DFT results

ZrSi2C3 (space group Imm2), -1.5% uniaxial strain along [010]
functional: HSE06
lattice constant a: 3.206 Å
lattice constant b: 9.763 Å
lattice constant c: 4.607 Å
density: 4.224 g/cm³
mean distance to the nearest neighbour: 1.924 Å
shortest distance from C to its first shell of neighbours: 1.878 Å

trigonal SrBi2O6 (space group P-31m), under 12 GPa
functional: r²SCAN
lattice constant a: 5.491 Å
lattice constant c: 4.876 Å
density: 7.845 g/cm³
mean distance to the nearest neighbour: 2.116 Å
shortest distance from O to its first shell of neighbours: 2.078 Å
longest distance from O to its first shell of neighbours: 2.078 Å
lab value: SrBi2O6 (P-31m) at ambient pressure: a = 5.541, c = 5.34 Å (diffraction)

orthorhombic Rb2VCl3F (space group Immm), +2.4% [001] uniaxial strain
functional: HSE06
remark: not the ground state
lattice constant a: 4.215 Å
lattice constant b: 5.091 Å
lattice constant c: 17.10 Å
density: 3.143 g/cm³
mean distance to the nearest neighbour: 2.626 Å
shortest distance from F to its first shell of neighbours: 2.107 Å

tetragonal LaCo2In2B (space group P4/mmm)
functional: r²SCAN
lattice constant a: 4.145 Å
lattice constant c: 6.082 Å
density: 7.903 g/cm³
mean distance to the nearest neighbour: 2.408 Å

tetragonal CoNi2 (space group I4/mmm), -1% (001) biaxial strain
functional: r²SCAN
lattice constant a: 2.422 Å
lattice constant c: 10.69 Å
density: 9.339 g/cm³
mean distance to the nearest neighbour: 2.422 Å
shortest distance from Ni to its first shell of neighbours: 2.422 Å
longest distance from Ni to its first shell of neighbours: 2.479 Å

rhombohedral ScGaAl2N4 (space group R3m)
functional: r²SCAN
lattice constant a: 3.193 Å
lattice constant c: 31.70 Å
density: 3.999 g/cm³
mean distance to the nearest neighbour: 1.929 Å
shortest distance from Sc to its first shell of neighbours: 2.026 Å
longest distance from Sc to its first shell of neighbours: 2.129 Å

V3Mo5 (space group P4/mmm), -1.5% biaxial strain in the (001) plane
functional: r²SCAN
lattice constant a: 3.037 Å
lattice constant c: 12.45 Å
density: 9.145 g/cm³
mean distance to the nearest neighbour: 2.645 Å
shortest distance from V to its first shell of neighbours: 2.638 Å
longest distance from V to its first shell of neighbours: 2.653 Å

chalcopyrite copper indium sulfide (space group I-42d), +3% (001) biaxial strain
functional: r²SCAN
lattice constant a: 5.687 Å
lattice constant c: 10.68 Å
density: 4.661 g/cm³
mean distance to the nearest neighbour: 2.373 Å
shortest distance from In to its first shell of neighbours: 2.504 Å
longest distance from In to its first shell of neighbours: 2.504 Å
lab value: unstrained CuInS2 (chalcopyrite, I-42d): density 4.75 g/cm³; unstrained CuInS2 (I-42d): a = 5.523, c = 11.133 Å (diffraction)

rhombohedral ordered ZnSe0.5Te0.5 (space group R3m)
functional: r²SCAN
lattice constant a: 4.170 Å
lattice constant c: 20.41 Å
density: 5.468 g/cm³
mean distance to the nearest neighbour: 2.504 Å
shortest distance from Te to its first shell of neighbours: 2.595 Å
longest distance from Te to its first shell of neighbours: 2.642 Å

tetragonal In2Al2AsSb3 (space group P-4m2)
functional: r²SCAN
lattice constant a: 4.412 Å
lattice constant c: 12.48 Å
density: 4.949 g/cm³
mean distance to the nearest neighbour: 2.675 Å

triclinic ordered In0.5Al0.5Se (space group P-1)
functional: PBEsol
lattice constant a: 6.142 Å
lattice constant b: 6.292 Å
lattice constant c: 6.855 Å
density: 4.813 g/cm³
mean distance to the nearest neighbour: 2.563 Å
mean distance from Al to its 4 nearest neighbours: 2.411 Å

monoclinic MgHfAs2 (space group C2/m)
functional: r²SCAN
lattice constant a: 6.663 Å
lattice constant b: 3.846 Å
lattice constant c: 6.780 Å
density: 7.134 g/cm³
mean distance to the nearest neighbour: 2.727 Å
mean distance from As to its 6 nearest neighbours: 2.738 Å

orthorhombic MnPd5 (space group Cmmm)
functional: r²SCAN
lattice constant a: 3.888 Å
lattice constant b: 11.78 Å
lattice constant c: 3.899 Å
density: 10.92 g/cm³
mean distance to the nearest neighbour: 2.744 Å

InGa2P2Sb (space group Imm2)
functional: HSE06
lattice constant a: 4.090 Å
lattice constant b: 4.127 Å
lattice constant c: 17.59 Å
density: 4.898 g/cm³
mean distance to the nearest neighbour: 2.473 Å
mean distance from In to its 4 nearest neighbours: 2.648 Å

orthorhombic TaCuAl (space group Imma)
functional: r²SCAN
lattice constant a: 4.915 Å
lattice constant b: 5.047 Å
lattice constant c: 6.926 Å
density: 10.50 g/cm³
mean distance to the nearest neighbour: 2.601 Å

SrMg2In (space group F-43m)
functional: r²SCAN
lattice constant a: 7.575 Å
density: 3.837 g/cm³
mean distance to the nearest neighbour: 3.280 Å

orthorhombic YPt2Zn3 (space group Cmmm)
functional: r²SCAN
lattice constant a: 5.266 Å
lattice constant b: 9.110 Å
lattice constant c: 4.254 Å
density: 10.99 g/cm³
mean distance to the nearest neighbour: 2.684 Å
mean distance from Y to its 6 nearest neighbours: 3.039 Å

trigonal SrPbCu2O2S2 (space group P3m1)
functional: r2SCAN+rVV10
lattice constant a: 3.794 Å
lattice constant c: 11.54 Å
density: 5.983 g/cm³
mean distance to the nearest neighbour: 2.121 Å

rhombohedral KScS2 (space group R-3m)
functional: r²SCAN
lattice constant a: 3.827 Å
lattice constant c: 21.77 Å
density: 2.674 g/cm³
mean distance to the nearest neighbour: 2.746 Å
lab value: a = 3.811, c = 21.719 Å (292 K, diffraction)

trigonal YScGaN3 (space group P3m1)
functional: r²SCAN
lattice constant a: 3.248 Å
lattice constant c: 7.752 Å
density: 5.758 g/cm³
mean distance to the nearest neighbour: 2.251 Å
shortest distance from N to its first shell of neighbours: 2.196 Å
longest distance from N to its first shell of neighbours: 2.363 Å

cubic Pt6MgAl (space group Fm-3m)
functional: r²SCAN
lattice constant a: 7.813 Å
density: 17.01 g/cm³
mean distance to the nearest neighbour: 2.762 Å

rhombohedral MgCdZn3S5 (space group R3m), +2% (0001) biaxial strain
functional: r²SCAN
lattice constant a: 3.982 Å
lattice constant c: 47.68 Å
density: 3.751 g/cm³
mean distance to the nearest neighbour: 2.380 Å
shortest distance from Zn to its first shell of neighbours: 2.335 Å
longest distance from Zn to its first shell of neighbours: 2.404 Å

orthorhombic GeSi2 (space group Imma), under 2 GPa
functional: r²SCAN
lattice constant a: 3.869 Å
lattice constant b: 11.61 Å
lattice constant c: 5.470 Å
density: 3.483 g/cm³
mean distance to the nearest neighbour: 2.353 Å
shortest distance from Ge to its first shell of neighbours: 2.384 Å

NiBi2 (space group C2/m), +1.6% uniaxial strain along [001]
functional: r²SCAN
lattice constant a: 12.98 Å
lattice constant b: 4.041 Å
lattice constant c: 5.650 Å
density: 10.86 g/cm³
mean distance to the nearest neighbour: 2.677 Å
shortest distance from Bi to its first shell of neighbours: 2.707 Å

yuanjiangite (AuSn), +1% [0001] uniaxial strain
functional: r²SCAN
lattice constant a: 4.346 Å
lattice constant c: 5.637 Å
density: 11.37 g/cm³
mean distance to the nearest neighbour: 2.848 Å
shortest distance from Au to its first shell of neighbours: 2.819 Å
longest distance from Au to its first shell of neighbours: 2.878 Å
lab value: unstrained AuSn (NiAs (B8) type, P63/mmc): a = 4.323, c = 5.523 Å (powder, X-ray diffraction); unstrained AuSn (δ, NiAs type, P63/mmc): density 11.74 g/cm³

tetragonal Cs2CaCl2I2 (space group I4/mmm)
functional: r²SCAN
lattice constant a: 5.486 Å
lattice constant c: 19.16 Å
density: 3.633 g/cm³
mean distance to the nearest neighbour: 3.138 Å
shortest distance from Cs to its first shell of neighbours: 3.733 Å
longest distance from Cs to its first shell of neighbours: 3.926 Å

CuSn (space group P21/m)
functional: PBEsol
lattice constant a: 3.761 Å
lattice constant b: 4.013 Å
lattice constant c: 5.073 Å
density: 8.511 g/cm³
mean distance to the nearest neighbour: 2.569 Å
β of the conventional cell: 111.7 °

tetragonal Y3Co2Ga (space group P4/mmm)
functional: r²SCAN
lattice constant a: 3.450 Å
lattice constant c: 10.50 Å
density: 6.037 g/cm³
mean distance to the nearest neighbour: 2.961 Å
shortest distance from Y to its first shell of neighbours: 2.918 Å
longest distance from Y to its first shell of neighbours: 3.450 Å

monoclinic BiAsS (space group C2/m), under 1 GPa
functional: r2SCAN+D3(BJ)
lattice constant a: 5.562 Å
lattice constant b: 5.509 Å
lattice constant c: 9.730 Å
density: 7.040 g/cm³
mean distance to the nearest neighbour: 2.614 Å
mean distance from the S site to its 4 nearest neighbours: 2.807 Å

orthorhombic GaAl2As2Sb (space group Imm2), +1.2% (010) biaxial strain
functional: r²SCAN
lattice constant a: 4.177 Å
lattice constant b: 12.30 Å
lattice constant c: 5.897 Å
density: 4.332 g/cm³
mean distance to the nearest neighbour: 2.498 Å
shortest distance from Al to its first shell of neighbours: 2.470 Å

PdCoO2 delafossite, -0.75% [1-100] uniaxial strain
functional: r²SCAN
lattice constant a: 2.812 Å
lattice constant c: 17.77 Å
density: 8.038 g/cm³
mean distance to the nearest neighbour: 1.916 Å
shortest distance from Pd to its first shell of neighbours: 2.000 Å
longest distance from Pd to its first shell of neighbours: 2.000 Å
lab value: unstrained PdCoO2 (3R delafossite, R-3m): a = 2.83, c = 17.73 Å (300 K)

KNaTl2I4 (space group P2/m), -3% uniaxial strain along [100]
functional: r²SCAN
lattice constant a: 8.207 Å
lattice constant b: 4.918 Å
lattice constant c: 8.683 Å
density: 4.914 g/cm³
mean distance to the nearest neighbour: 3.391 Å
shortest distance from Na to its first shell of neighbours: 3.311 Å